Computed values

compound, symmetry, case, functional, remark, highest phonon wavenumber at q = 0 (without LO–TO splitting) [cm^-1], observed
Pt2Pd3 intermetallic, "I4/mmm, No. 139", "+1.5% biaxial strain in the (110) plane, other dimensions held", DFT (PBEsol), without LO-TO splitting, 195, -
CsLiSe, P42/mmc, -, HSE06 hybrid DFT, without LO-TO splitting, 174, -
TiCo3Zn2 intermetallic, "P4/mmm, No. 123", -, HSEsol, without LO-TO splitting, 325, -
h-BN, P63/mmc, -, GFN1-xTB (tight binding), doubtful: the differences between the cells may be largely numerical noise or rounding; without LO-TO splitting, 1254, "highest zone-centre phonon = 1365 cm⁻¹ (hexagonal layered (h-BN), powder, Raman spectroscopy)"
zirconium vanadium copper germanide ZrVCu2Ge4, "P4mm, No. 99", -, DFT (PBEsol), without LO-TO splitting, 266, -
ZrTiN2, Pmmn, -, r2SCAN meta-GGA, without LO-TO splitting, 553, -
V3Mo, Immm, -, PET-OMAD-S (machine-learned potential), without LO-TO splitting, 286, -
RbIn4 intermetallic, "I4/mmm, No. 139", -, PET-MAD-S 1.6 (machine-learned potential), without LO-TO splitting, 148, -
HfRh2Pt intermetallic, "P4/mmm, No. 123", on the lattice of HfRh2Ni, DFT (PBEsol), without LO-TO splitting, 246, -
Al3GaS4Se2, "Cm, No. 8", -, HSE06 hybrid DFT, without LO-TO splitting, 494, -
zirconium carbosulfide, "R3m, No. 160", -, DFT (PBEsol), without LO-TO splitting, 577, -
ZrTiPdIn intermetallic, "P4mm, No. 99", -, DFT (PBEsol), without LO-TO splitting, 222, -
magnesium scandium silicide MgScSi2, "P4/mmm, No. 123", on the lattice of MgScGe2, HISS, without LO-TO splitting, 284, -
LaPtIn3 intermetallic, "I4mm, No. 107", -, DFT (PBEsol), without LO-TO splitting, 193, -
lanthanum scandium sulfide La3ScS, "Pm-3m, No. 221", -, DFT-LDA, without LO-TO splitting, 353, -
Cs2Ba2AsSb, "P4mm, No. 99", -, PET-OMAD-S (machine-learned potential), without LO-TO splitting, 119, -
LuRu3B, Pm-3m, -, HSE06 hybrid DFT, without LO-TO splitting, 536, -
ytterbium indium antimonide YbIn2Sb2, "P-3m1, No. 164", -, MACE-MPA-0 (machine-learned potential), without LO-TO splitting, 122, -
MgB2SeS3, "Cm, No. 8", +1.5% biaxial strain in the (100) plane, DFT (PBEsol), without LO-TO splitting, 764, -
calcium iridium nickel silicide CaIrNiSi2, "I-4m2, No. 119", -, vdW-DF2, without LO-TO splitting, 354, -
Si5CGe4, "I-4m2, No. 119", +2.4% shear strain between [110] and [001], r2SCAN meta-GGA, without LO-TO splitting, 558, -
IrNiCu intermetallic, "I4mm, No. 107", -, DFT (PBEsol), without LO-TO splitting, 267, -
MoCr5, C2/m, -, DFT (PBEsol), without LO-TO splitting, 345, -
Pb2SnI6, C2/m, -, DFT-LDA, without LO-TO splitting, 135, -
Mg2SiSeS3, "P1, No. 1", -, DFT (PBEsol), without LO-TO splitting, 514, -
dicopper tin trisulfide, "Imm2, No. 44", at 3 GPa, r2SCAN meta-GGA, without LO-TO splitting, 367, -
cesium thallium oxide CsTlO2, "R3m, No. 160", -, r2SCAN meta-GGA, without LO-TO splitting, 409, -
gold gallium selenide AuGaSe2, "P-4m2, No. 115", on the lattice of AgGaSe2, r2SCAN meta-GGA, without LO-TO splitting, 254, -
silver titanium fluoride Ag3TiF7, "R3m, No. 160", +2% uniaxial strain along [11-20], r2SCAN meta-GGA, without LO-TO splitting, 547, -
TiRh2In intermetallic, "Fm-3m, No. 225", on the lattice of MgRh2In, SG4, without LO-TO splitting, 204, -
Al4N3P, P3m1, -, r2SCAN meta-GGA, without LO-TO splitting, 780, -
Pd2InAl, P4/mmm, -, HSE06 hybrid DFT, without LO-TO splitting, 279, -